B1 KBr was studied in DFT-PBEsol, where its lattice parameter along the a axis equals 6.528 Å, its density ρ equals 2.842 g cm⁻³, its mean distance to the closest neighbouring atom equals 3.264 Å and its minimum nearest-neighbour distance for K equals 3.264 Å. In the lab, it shows a = 6.6 Å (NaCl type, 298 K) and a density of 2.747 g/cm³ (initial density of shock-wave samples).
Ti2NbW3Al10 in P4mm (+3% biaxial strain in the (110) plane, other dimensions held) was studied in MS2, where its DOS within ~0.4 eV of EF equals 0.509 states/eV per atom.
rhombohedral CuInTe₂ in R3m, No. 160 (-1.6% isotropic strain within the (0001) plane) was studied in DFT-PBEsol, where its DOS within ~0.2 eV of EF equals 0.144 states/eV per atom, its strain energy per atom equals 5.196 meV per atom, its mean in-plane stress (negative in compression) equals -1.675 GPa and its Fermi velocity averaged over the Fermi surface equals 4.289 10⁵ m/s.
Within BLYP, LiFeP in P4/nmm is found to have a DOS within ~0.2 eV of EF of 0.514 states/eV per atom.
A two-dimensional structure of WSeTe (ε_biax = +1.2% in plane) was studied in DFT (LDA) (remark: doubtful), where its electron affinity equals 4.19 eV.
Within DFT-r2SCAN, monoclinic VTiNbO₆ in Cm, No. 8 (remark: doubtful: it includes the strain energy of another functional's geometry) is found to have an E_form of -2.96 eV/atom.
cubic Cs₂TlBiF₆ in Fm3̄m, No. 225 was studied in DFT-PBE, where its cell volume per atom equals 24.6 A^3/atom. Measurements on it find a volume of 23.01 Å³/atom (diffraction).
Within HSE06@PBE, SiO2 in P6222 (+1% biaxial strain in the (0001) plane) is found to have a calculated bandgap energy of 7.35 eV. Measurements on unstrained SiO2 (phase not stated) find a band gap of 9.0 eV (300 K).
Within DFT (LDA), FeTeS in P21/c (+1% uniaxial strain along [010]) (remark: doubtful) is found to have a DOS within ~0.4 eV of EF of 0.610 states/eV per atom.
monoclinic YGaAlN₃ in Cm, No. 8 was studied in HSE06@PBE, where its calculated direct gap Eg,dir equals 3.778 eV.
cubic SnTiO₃ was studied in DFT-PBEsol, where its density ρ equals 6.008 g cm⁻³, its mean distance to the closest neighbouring atom equals 2.111 Å, its lattice parameter along the a axis equals 3.900 Å and its average nearest-neighbor distance at the 6-coordinate Ti site equals 1.950 Å.
Within rev-vdW-DF2, 1T-CrS₂ (+2.4% axial strain in the [11̄00] direction) is found to have a cell volume per atom of 16.9 A^3/atom.